Computed values

Mo3ReS8 [No. 25] (under biaxial strain of -4.5% in the (010) plane, other dimensions fixed) was studied in PBE, where its calculated band gap equals 0.00 eV.
GeO$_{2}$ [Pccn] was studied in HSE06@PBE, where its calculated band gap equals 5.16 eV. Experimentally, GeO2 (rutile, P42/mnm) has a band gap of 4.68 eV (10 K, optical absorption).